DFT results

α-TiNBr, atomically thin sheet, N = 2 layers by PBE+D3(BJ) → mean distance to the nearest neighbour 2.201 Å, height between the outermost atoms 13.76 Å, mean spacing of the layers 8.272 Å
Hf₄CN (space group Cmmm), (010) surface plane, slab thickness = 11.3 Å by GGA-PBEsol → work function 3.47 eV
tetragonal rutile VO₂ by GGA-PBE → volume 10.0 Å³/atom [measured: volume = 9.77 Å³/atom (diffraction)]
ZnMgTe₂ (space group P3m1) by RPBE+D3 → calculated band gap 1.44 eV
HfSi₅N₈ (space group I4̄), neutral missing nitrogen atom (v_N) (next to 3 Si), 28-site supercell by GGA-PBEsol → mean outward shift of the defect site's first shell of neighbours -0.011 Å, largest shift of a host atom 0.187 Å
MgP₂TiS₆ (space group C2) by r²SCAN (remark: not the ground state) → largest spin moment on one atom 1.258 μB
B2 RuAl (space group Pm3̄m) by GGA-PBEsol → lattice constant a 2.976 Å [measured: a = 2.992 Å (quoted from Fleischer et al.)]
MgCdIn4O8 (space group F-43m) by GGA-PBEsol → shear modulus (Hill average) 51.07 GPa, Young's modulus (Hill average) 136.7 GPa, elastic constant C11 189.1 GPa, elastic constant C12 116.8 GPa